- GaIn4N6Y (P3): LAK volume 15.7 Å³ per atom
- Sc2SiTe5Y3 (C2/m), (010) plane strained biaxially by -1.6%: HSE06 hybrid DFT volume 28.6 Å³ per atom
- ordered Ta0.5Nb0.5C (P-3m1): r2SCAN meta-GGA volume 13.1 Å³ per atom
- Co4MoRu (F-43m): PET-OMat-S (machine-learned potential) volume 12.0 Å³ per atom
- Zr2AuNiCu2In2 (P-4m2): PET-OMat-S (machine-learned potential) volume 17.2 Å³ per atom
- AsSSc4SeTe (P2/m): PET-OMAD-S (machine-learned potential) volume 20.2 Å³ per atom
- CdEu (Pnma): HSE12s (remark: doubtful: it relaxed to a cell whose proportions differ from the given one's by over 8%) volume 35.6 Å³ per atom
- As2GaIn3Sb2 (Pmm2), uniaxial strain ε = +1% along [010]: PET-OMat-S (machine-learned potential) volume 31.6 Å³ per atom
- AlAsIn3P3 (Cm), (010) plane strained biaxially by +2.4%: CHGNet 0.3.0+D3(BJ) (machine-learned potential) volume 24.6 Å³ per atom
- NSnTi3 (Cmcm): MACE-MPA-0 (machine-learned potential) volume 15.0 Å³ per atom
- RuSiZr (P-62m), uniaxial strain ε = +4.5% along [11-20]: MACE-MPA-0 (machine-learned potential) volume 16.4 Å³ per atom; vs expt.: unstrained RuSiZr (P-62m): volume 15.78 Å³/atom (diffraction)
- BSb (P42/mnm): MACE-MPA-0 (machine-learned potential) volume 19.6 Å³ per atom